Simulation summary

Task: estimate the r²SCAN result for the barium niobium sulfide BaNb3S6 (P-62m, hexagonal).
Answer: rms Fermi velocity 3.29 10⁵ m/s, ω_p,a 2.40 eV, plasma energy along the b direction 2.40 eV and plasma frequency ω_p along c 0.54 eV

Q: What does r2SCAN+U give for FeSbO3 (Pnma, orthorhombic)?
A: The site magnetic moment (max.) is 3.95 Bohr magnetons, the volume magnetization μ_0M is 0.00 T and the energy of the lowest non-ferromagnetic order relative to the ferromagnetic state is -140 meV per magnetic atom.

Task: estimate the r²SCAN result for the calcium titanium oxide Ca3Ti2O7 (Pbcn, orthorhombic).
Answer: computed E_g^dir 3.09 eV
In the lab, Ca3Ti2O7 (Cmc21) shows a band gap of 3.94 eV (single crystal, 300 K, optical absorption).

Q: What does HSE give for the cesium sodium gallium antimonide CsNa3Ga4Sb16 (Pm, monoclinic)?
A: The computed VBM–CBM gap is 0.39 eV.

Q: What does r²SCAN give for the protactinium thallium carbide Pa2TlC (R-3m, rhombohedral)?
A: The V/N is 21.4 A^3/atom.

Q: What does r²SCAN give for Mg6Se5S (C2/m)?
A: The max. principal κ_L (300 K, BTE, r2SCAN) is 5.71 W m-1 K-1.

Q: What does r²SCAN give for the ruthenium iridium oxide Ru7IrO16 (Immm, orthorhombic)?
A: The imaginary part of the interband dielectric function averaged over 800–2500 nm is 21.5, the average 700–1350 nm optical absorption per particle volume for a small spherical nanoparticle in water is 8.8 μm² per μm³ and the average 400–700 nm optical absorption per particle volume for a small spherical nanoparticle in water is 20.4 μm² per μm³.

Q: What does r²SCAN give for the (111) surface of dysprosium protactinium nickel boride DyPaNi2B8 (I4/mmm, tetragonal) (no spin)?
A: The work function φ is 4.08 eV.

Task: estimate the r2SCAN+rVV10 result for zinc antimonite (ZnSb2O4) (P2_1/c, monoclinic).
Answer: net magnetization 0.00 μ_B/atom

Task: estimate the r²SCAN result for the (10-11) surface of lead lanthanum titanium oxide Pb4La4Ti7O24 (P3, trigonal).
Answer: E_surf 1.07 J/m²

Q: What does HSE06, intrinsic part, bands filled at 300 K give for InBi3 (P-3m1)?
A: The spin Hall conductivity σ_SH from the HSE06 hybrid functional is 538 ħ/e S/cm and the HSE06 spin Hall conductivity with spin polarization parallel to the spin current is 460 ħ/e S/cm.

Task: estimate the r2SCAN+rVV10 result for CaZn3Sb8O16 (P2, monoclinic).
Answer: heat of formation -1.62 eV/atom

Task: estimate the r2SCAN+rVV10 result for Lu2PtC (Cmcm).
Answer: modulus of rigidity 50 GPa and modulus of elasticity 133 GPa

Task: estimate the r²SCAN result for Y3Ga5Si (P-62m).
Answer: computed VBM–CBM gap 0.00 eV

Task: estimate the PBEsol with ACBN0's U's result for the copper beryllium oxide CuBe2O3 (P4_2/mmc, tetragonal).
Answer: mean Hubbard parameter U for the p states of the most electronegative anion (ACBN0) 6.4 eV

Task: estimate the HSE06+D3 result for AgAlSi2P4 (Pmn21).
Answer: heat of formation -0.27 eV/atom